Simulation summary

hexagonal lanthanum oxide [P-3m1, No. 164] by DFT (PBEsol) -> volume per atom 15.9 Å3/atom; vs observed: La2O3 (Ia-3): volume = 18.62 Å³/atom (diffraction)
HgCd2S2Se [P3m1, No. 156], external pressure of 1 GPa by Stillinger-Weber (force field) -> volume per atom 25.4 Å3/atom
α-quartz silica [P3_221, No. 154] by DFT (PBEsol) -> volume per atom 12.9 Å3/atom; vs observed: volume = 12.58 Å³/atom (298 K, diffraction)
La2LuAl3O9 [Cmmm], at 2.5 GPa by PET-MAD-S 1.6 (machine-learned potential) -> volume per atom 10.3 Å3/atom
RuZrSr2O6 [I4/m, No. 87] by DFT (PBE) -> volume per atom 13.4 Å3/atom
Pb8SeTe7 [C2/m], -1.6% uniaxial strain along [010] by PET-MAD-S 1.6 (machine-learned potential) -> volume per atom 34.3 Å3/atom
PbCsBr2I [P4/mmm, No. 123], +1.6% biaxial strain parallel to (100) by PET-OMat-S (machine-learned potential) -> volume per atom 47.6 Å3/atom
cubic PbZrO3 [Pm-3m] by RPBE -> volume per atom 15.1 Å3/atom; vs observed: PbZrO3 (Pbam): volume = 14.27 Å³/atom (100 K, diffraction)
Zr2HfBa3O9 [Cmmm, No. 65] by PET-OMAD-S (machine-learned potential) -> volume per atom 14.5 Å3/atom
GeSi2N4 [P2_1/m, No. 11], +1% biaxial strain parallel to (001) by SevenNet-0 (machine-learned potential) -> volume per atom 11.4 Å3/atom
NiPtGeSi [Pmc2_1, No. 26], +0.5% biaxial strain parallel to (001) by PET-OMat-S (machine-learned potential) -> volume per atom 14.6 Å3/atom
cubic strontium titanate [Pm-3m, No. 221] by optB88-vdW -> volume per atom 12.1 Å3/atom; vs observed: volume = 11.91 Å³/atom (diffraction)
Sn2Cu3Au3 [Amm2, No. 38] by DFT (PBE) (remark: doubtful: it relaxed to a cell whose proportions differ from the given one's by over 8%) -> volume per atom 17.6 Å3/atom
ScIn2GaO6 [R3], +1% biaxial strain in the (0001) plane by DFT (LDA) -> volume per atom 11.6 Å3/atom
PbInPtCu [F-43m, No. 216] by DFT (PBE) -> volume per atom 20.2 Å3/atom
TiNb [Cmmm] by DFT (PBEsol) -> volume per atom 16.9 Å3/atom
CoPtFeMn [Pmmm, No. 47] by DFT (PBE) -> volume per atom 13.4 Å3/atom
AlTiIn2SbAs3 [Cm, No. 8] by MACE-MPA-0 (machine-learned potential) -> volume per atom 28.2 Å3/atom
c-hafnium oxide, external pressure of 6 GPa by DFT (r2SCAN) -> volume per atom 10.6 Å3/atom; vs observed: HfO2 (Fm-3m) at ambient pressure: volume = 11.15 Å³/atom (diffraction)
Bi3As [Cm, No. 8] by PET-OMat-S (machine-learned potential) -> volume per atom 32.9 Å3/atom
In5Ga3Se6S2 [P3m1], -0.8% uniaxial strain along [0001] by PET-MAD-S 1.6+D3(BJ) (machine-learned potential) -> volume per atom 26.6 Å3/atom
Ge2SbNbO6 [Amm2, No. 38] by MACE-MPA-0 (machine-learned potential) -> volume per atom 16.5 Å3/atom
TaScMg2 [Pmm2, No. 25], -2% biaxial strain parallel to (001) by MACE-MPA-0 (machine-learned potential) -> volume per atom 20.2 Å3/atom
La5Si5I3 [C2/m], -3% biaxial strain in the (001) plane by DFT (PBEsol) -> volume per atom 27.3 Å3/atom